{"formula": "beta′-CuZn", "xc": "DFT (PBE)", "DOS near EF (about ±0.2 eV) [states/eV per atom]": 0.244, "mean Fermi speed [10⁵ m/s]": 12.90, "intraband plasma frequency ωp (isotropic average) [eV]": 9.747, "orientation-averaged ρλ product [10⁻¹⁶ Ω m²]": 7.045}
{"formula": "Si4SSe7", "sg": "C2", "xc": "DFT (r2SCAN)", "ρ_calc [g/cm3]": 3.717, "mean NN distance [angstrom]": 2.253, "a-axis lattice constant [angstrom]": 10.74, "lattice parameter b [angstrom]": 5.880, "lattice constant c [angstrom]": 10.85, "interaxial angle β in the conventional cell [deg]": 114.7}
{"formula": "t-hafnia", "case": "-0.8% uniaxial strain along [100]", "xc": "DFT (PBEsol)", "atomic volume [Å³ per atom]": 11, "measured": "unstrained HfO2 (P21/c): volume 11.53 Å³/atom (diffraction)"}
{"formula": "LuYO3", "sg": "P3m1", "case": "at 10 GPa", "xc": "DFT (PBEsol)", "atomic volume [Å³ per atom]": 12}
{"formula": "rutile NiF2", "sg": "P42/mnm", "xc": "LDA+U", "computed Eg (direct) [eV]": 3.607, "measured": "band gap 9.0 eV"}
{"formula": "TiNbB2", "sg": "P4/mmm, tetragonal", "xc": "DFT (PBE)", "elastic Debye temperature θD [K]": 677.6}
{"formula": "ordered Hf0.5Zr0.5O2", "sg": "I4_1/a, tetragonal", "xc": "vdW-DF-cx", "remark": "doubtful: it includes the strain energy of another functional's geometry", "ΔEf [eV/atom]": -3.7}
{"formula": "ZrGeO4", "sg": "P21/c", "xc": "DFT (PBEsol)", "hole conductivity effective mass (directional harmonic mean) [m0]": 1.823, "shear modulus (VRH average) [GPa]": 104.3, "Young's modulus (Voigt–Reuss–Hill average) [GPa]": 269.1, "Poisson's ratio from the Hill-averaged bulk and shear moduli": 0.290, "aggregate compressional wave velocity VP [km s⁻¹]": 7.840}
{"formula": "wurtzite ZnTe", "sg": "P63mc", "xc": "PW91", "computed electronic band gap [eV]": 1.3, "measured": "ZnTe (P63mc): band gap 2.3 eV (nanostructure, micro-photoluminescence of single nanowires at room temperature)"}
{"formula": "Hf2ZrN2", "sg": "R-3m, rhombohedral", "case": "+2.4% biaxial strain in the (10-10) plane", "xc": "PET-OMAD-S (machine-learned potential)", "atomic volume [Å³ per atom]": 14}
{"formula": "Cr3PbP", "sg": "P-42_1m, tetragonal", "xc": "DFT (PBEsol)", "remark": "doubtful", "total magnetic moment per atom [μB/atom]": 0.2}
{"formula": "WCr3O12", "sg": "Pm", "xc": "WC", "hole conductivity effective mass (directional harmonic mean) [m0]": 2.338}
{"formula": "ordered Mg0.5Zn0.5O", "sg": "P3m1, trigonal", "case": "+2% biaxial strain in the (0001) plane", "xc": "DFT (PBE)", "energy difference ΔE with respect to the unstrained lattice [meV per atom]": 5.721, "mean biaxial stress (tension positive) [GPa]": 3.688}
{"formula": "otavite (CdCO3)", "sg": "R-3c", "xc": "PBE+D3", "atomic volume [Å³ per atom]": 12, "measured": "volume 11.39 Å³/atom (diffraction)"}
{"formula": "Co4NiSi10", "sg": "I4/m, tetragonal", "xc": "DFT (PBE)", "ΔEf [eV/atom]": -0.5}
{"formula": "dolomite (CaMgC2O6)", "case": "-3.6% biaxial strain in the (0001) plane", "xc": "PET-OMAD-S (machine-learned potential)", "atomic volume [Å³ per atom]": 10, "measured": "unstrained CaMgC2O6 (R-3): volume 10.69 Å³/atom (diffraction)"}
{"formula": "MgCdWGeO6", "sg": "R3, rhombohedral", "xc": "PET-OMat-S (machine-learned potential)", "remark": "without LO-TO splitting", "ω_max(Γ) [cm^-1]": 789}
{"formula": "Al8P3As5", "sg": "P2", "xc": "GFN1-xTB (tight binding)", "atomic volume [Å³ per atom]": 21}
{"formula": "GaAl2PAs2", "sg": "P3m1", "xc": "revPBE+D3(BJ)", "computed Eg (direct) [eV]": 1.221}
{"formula": "rock-salt scandium mononitride", "xc": "DFT (PBE)", "bulk modulus [GPa]": 199, "measured": "bulk modulus 221 GPa (powder, synchrotron XRD in a diamond anvil cell to 53.9 GPa)"}
{"formula": "ordered PtNiSi0.5Ge1.5", "sg": "Pm, monoclinic", "xc": "DFT (PBE)", "a-axis lattice constant [angstrom]": 5.531, "lattice parameter b [angstrom]": 3.613, "lattice constant c [angstrom]": 6.031, "ρ_calc [g/cm3]": 10.38, "mean NN distance [angstrom]": 2.419, "interaxial angle β in the conventional cell [deg]": 90.52}
{"formula": "LiCuS", "sg": "F-43m, cubic", "xc": "DFT (r2SCAN)", "atomic volume [Å³ per atom]": 14}
{"formula": "fresnoite (Ba2TiSi2O8)", "xc": "MACE-MPA-0 (machine-learned potential)", "atomic volume [Å³ per atom]": 15, "measured": "volume 14.57 Å³/atom (diffraction)"}
{"formula": "Gd3NiSn2", "sg": "Pnma, orthorhombic", "xc": "PBE+U", "a-axis lattice constant [angstrom]": 12.24, "lattice parameter b [angstrom]": 4.361, "lattice constant c [angstrom]": 11.88}